First-principles data

HSE06+D3 gives COTe [R3m] (-1% uniaxial strain along [11-20]) a theoretical direct gap E_g,dir of 4.136 eV, a strain energy of 0.126 meV per atom and an applied uniaxial stress (σ > 0 for tension) of -0.054 GPa. Measurements on WS2 (P63/mmc) find a smallest direct gap of 1.97 eV (roughly, as the A exciton's energy, at an unstated temperature, by spectroscopic ellipsometry, on exfoliated multilayer flakes). GFN1-xTB (tight binding) predicts that tungsten disulfide (WS2) [P-6m2] (at 4.5 GPa) has a theoretical direct gap E_g,dir of 2.389 eV. TASK predicts that Pb3Cd2S5 [I4/mmm] has a theoretical direct gap E_g,dir of 1.782 eV. evGW0@r²SCAN predicts that a sheet of Ge2SeTe (+1.5% uniaxial strain along a shortest lattice vector) has a theoretical direct gap E_g,dir of 1.171 eV. HSE06+D3 gives AlPSnS [P3m1] a theoretical direct gap E_g,dir of 1.821 eV, a Hill-averaged shear modulus G_H of 17.38 GPa, a modulus of elasticity (Hill average) of 43.52 GPa, an elastic constant C11 of 112.0 GPa, an elastic constant C12 of 27.77 GPa and an elastic constant C13 of 9.09 GPa. When CdSnO3 (ilmenite, R-3) at ambient pressure is measured, the band gap is 3.07 eV. HSE06 predicts that cadmium metastannate (CdSnO3) [R-3] (at 10 GPa) has a theoretical direct gap E_g,dir of 3.201 eV. HSE06 predicts that Mg5HgSTe5 [Pmm2] (on the lattice of Cd5HgSTe5) has a theoretical direct gap E_g,dir of 1.935 eV and a harmonic mean of the directional hole effective masses of 0.506 m_0. LDA predicts that Ba2AgAuTe2F2 [P-4m2] has a theoretical direct gap E_g,dir of 0.806 eV. MN15 predicts that Cs2SnPbSe6 [P1] (+2% biaxial strain in the (001) plane) has a theoretical direct gap E_g,dir of 2.646 eV. LDA predicts that GeH2Br2 [C2/m] (remark: doubtful: it relaxed to a cell whose proportions differ from the given one's by over 8%) has a theoretical direct gap E_g,dir of 2.275 eV. Experimentally, CuCNS (rhombohedral beta-CuCNS, R3m) has a smallest direct gap of 3.84 eV (film, UV-vis absorption). HSE06 predicts that beta-CuCNS [R3m] (-3% biaxial strain in the (10-10) plane, other dimensions held) has a theoretical direct gap E_g,dir of 3.378 eV. mBEEF gives LaAuOS [Cmme] a theoretical direct gap E_g,dir of 1.371 eV.